MACE-MPA-0+D3(BJ) (machine-learned potential) run on ordered MoS1.5Te0.5 in P-3m1, No. 164, P3m1 order with 5% unlike pairs finished: cell volume per atom = 19 Å³ per atom
DFT-PBE run on Ba2ZrSi2O8 in P4bm finished: average electron effective mass = 0.50 m₀
DFT (LDA) run on HfGeO4 in P2_1/m, No. 11 finished: calculated minimum vertical band gap = 3.369 eV
MACE-MPA-0+D3(BJ) (machine-learned potential) run on AgBiPI in R3m (remark: without LO-TO splitting) finished: highest-frequency Γ mode without LO–TO splitting = 212 1/cm
DFT-PBEsol run on AuLi3 in P4/mmm, No. 123 finished: cell volume per atom = 19 Å³ per atom; vs measured: AuLi3 (Fm-3m): volume = 15.64 Å³/atom (diffraction)
DFT-PBEsol run on Ba2TiSnO6 in P4/mmm, No. 123, -2.25% biaxial strain in the (110) plane finished: calculated minimum vertical band gap = 1.961 eV
DFT-PBEsol run on LiPb in Fdd2, No. 43 finished: cell volume per atom = 23 Å³ per atom; vs measured: LiPb (R-3m): volume = 22.21 Å³/atom (diffraction)
MACE-MPA-0 (machine-learned potential) run on ZrPtNi2Si4 in Pm, No. 6 finished: K_0 = 141 GPa
PW91 run on HfSn3O8 in Pmmm, No. 47 finished: calculated minimum vertical band gap = 1.668 eV
DFT-PBEsol run on Pb2Ge2SSeTe2 in Pm, No. 6 finished: calculated energy gap = 0.0 eV
DFT-r2SCAN run on SrCaCr2F10 in I4/mmm finished: magnetic moment per atom = 0.4 Bohr magnetons per atom
DFT (LDA) run on SnMoSe4 in P2/m finished: enthalpy of formation = -0.3 eV per atom
optB88-vdW run on PtSSe in P6_3mc, No. 186 finished: mean density of states in a window of roughly ±0.2 eV centred on E_F = 0.660 states/eV per atom
DFT-PBE run on NiPt3Ge2Si2 in Pm, No. 6 finished: enthalpy of formation = -0.5 eV per atom
DFT-PBE run on RuCo2Pd2Si10 in I4mm, No. 107, at 12 GPa finished: mean density of states in a window of roughly ±0.4 eV centred on E_F = 0.272 states/eV per atom
PBE0 run on Li2VNbO6 in R-3, on the lattice of Li2TaNbO6 (remark: doubtful: a control may not isolate what it is meant to, or may not be quite as described) finished: calculated minimum vertical band gap = 3.227 eV